Simulation summary

DFT-PBE gives Ta4AlGe (I422) a calculated electronic band gap of 0.00 eV.
r2SCAN+U predicts that Ni5O6 (Cm) has a ΔHf of -0.97 eV/atom.
DFT (r2SCAN) predicts that LaPtAl (P21/m) has a volume per atom of 21.9 A^3/atom.
DFT (r2SCAN) gives ThFe2B2 (I4/mmm) a net magnetic moment μ of 0.00 μB/atom.
r2SCAN+rVV10 predicts that VOBr (R-3m) has a mass per unit volume of 5.11 g/cm^3 and an energy above the convex hull of competing phases of 50 meV atom⁻¹. When VOBr (Pmmn) is measured, the density is 4.53 g/cm³ (X-ray density).
DFT (r2SCAN) predicts that ScFe2Si2 (Pbcm) has a mass per unit volume of 5.37 g/cm^3, an energy above the convex hull of competing phases of -45 meV atom⁻¹ and an energy of cohesion of 5.11 eV/atom.
Boltzmann equation in PET-MAD, on a structure that the potential relaxed and DFT didn't gives SeO2 (P42/mbc) (temperature: 300) a MLIP-BTE ⟨κ_lat⟩ at 300 K of 1.97 W/(m·K), a maximum directional lattice thermal conductivity κ_lat at T = 300 K (BTE with MLIP force constants) of 3.48 W/(m·K), a lowest principal lattice thermal conductivity (LTC) at 300 K from a phonon BTE calculation with a machine learning potential (MLP) of 1.21 W/(m·K), a max/min LTC anisotropy at 300 K (MLIP-BTE) of 2.87, a direction-averaged LTC in the isotopically pure limit at 300 K (MLP-based phonon BTE) of 1.98 W/(m·K) and a mean relative phonon linewidth at 300 K (BTE, machine-learning potential) of 3.5 %.
DFT (r2SCAN) predicts that ThAlGe (I41md) has a mass per unit volume of 8.16 g/cm^3, an energy above the convex hull of competing phases of 20 meV atom⁻¹, an energy of cohesion of 5.07 eV/atom and a density of states at the Fermi energy of 0.76 per eV per atom.
DFT (r2SCAN) gives Rb4Sr(O2)3 (P-6) a volume per atom of 21.3 A^3/atom.
DFT (r2SCAN) gives Ti5RuSb3 (P63/mcm) a mass per unit volume of 7.23 g/cm^3, an energy of cohesion of 4.65 eV/atom and a density of states at the Fermi energy of 0.95 per eV per atom.
DFT (r2SCAN) gives USeS (Immm) a ΔHf of -1.68 eV/atom.
r2SCAN+rVV10 gives TaIrSi (F-43m) a net magnetic moment μ of 0.00 μB/atom.
DFT (r2SCAN) predicts that TlSn2F5 (P3) has a net magnetic moment μ of 0.00 μB/atom.
DFT (r2SCAN) gives Eu3SbN (Pm-3m) a modulus of rigidity of 40.2 GPa and an elastic modulus of 98 GPa.
r2SCAN+D4 gives NbO2 (Immm) a ΔHf of -2.79 eV/atom. As measured, Nb2O4 (I41/a) has a formation enthalpy of -387.8 kcal/mol, or -2.803 eV/atom (298 K).
r2SCAN+U+rVV10 gives MoICl6 (C2/m) a calculated Eg^dir of 0.96 eV.
DFT (r2SCAN) predicts that ScIn2Sn2 (Cmmm) has a net magnetic moment μ of 0.00 μB/atom.
DFT (r2SCAN) gives PtHfTe (P4/nmm) a B0 of 113 GPa.
PBEsol+DMFT at 600 K with a fixed double counting predicts that LaCoH5 (Immm) (double counting: fixed, kelvin: 600) has a minimum of the magnetic-ion character at the VBM and at the CBM (DMFT, 0 if gapless or if the gap is set by a wide band) of 0.0 %.
r2SCAN+rVV10 gives Cs4BiCl (P4/mmm) a ΔHf of -1.05 eV/atom.
hybrid DFT (HSE06) gives Tl2Pb2S3 (C2/c) a calculated Eg^dir of 1.50 eV.
DFT (r2SCAN) gives WBe6Al2C6 (R-3) a mass per unit volume of 5.07 g/cm^3, an energy above the convex hull of competing phases of 164 meV atom⁻¹, an energy of cohesion of 5.66 eV/atom and a density of states at the Fermi energy of 0.08 per eV per atom.
revPBE+D3 predicts that (C2H8N)2(Br2)Br2 (Pbam) has a net magnetic moment μ of 0.00 μB/atom.
DFT (r2SCAN) gives BaRu2Ge2 (Fddd) a modulus of rigidity of 39 GPa and an elastic modulus of 104 GPa.
hybrid DFT (HSE06) gives CsRbTe (P-62m) a calculated electronic band gap of 2.43 eV.
an optimally tuned hybrid (PBE-based) gives ZnAl2Se4 (Amm2) a tuned SR EXX fraction of 40.1 % and a Wannier function spread (tuning orbital) of 2.30 Å².
DFT (r2SCAN) gives Mg2TaN3 (C2/m) a modulus of rigidity of 149 GPa and an elastic modulus of 358 GPa.
r2SCAN+U gives NiFe4Ti3O12 (P1) an energy above the convex hull of competing phases of 34 meV atom⁻¹.
DFT (r2SCAN) predicts that double perovskite Ca2TiSiO6 has a volume per atom of 10.2 A^3/atom. Experimentally, it has a volume of 10.17 Å³/atom (diffraction).
DFT (r2SCAN) gives Ti4MnBeSi2 (I4/mcm) a volume per atom of 14.2 A^3/atom.
r2SCAN+U predicts that Sr2FeRuO6 (I4/m) has a net magnetic moment μ of 0.00 μB/atom.
DFT-PBE gives Mg2ZnN2 (I4/mmm) a mass per unit volume of 3.86 g/cm^3, an energy above the convex hull of competing phases of 41 meV atom⁻¹ and an energy of cohesion of 3.38 eV/atom.